First-principles data

## hexagonal ordered K0.5Na0.5Mo3Se3 in P-6
HSE06 results
calculated energy band gap: 0.00 eV

## tetragonal SrPd2O4 in I41/a
r²SCAN results
calculated energy band gap: 0.00 eV

## orthorhombic NaBiTi2O6 in Pmc21
HSE06 results
calculated energy band gap: 3.75 eV
experiment: Bi0.5Na0.5TiO3 (rhombohedral perovskite, R3c): band gap 3.07 eV (powder, UV-vis absorption)

## TlCuAu2S2 in P-31m
HSE06 results
calculated energy band gap: 1.68 eV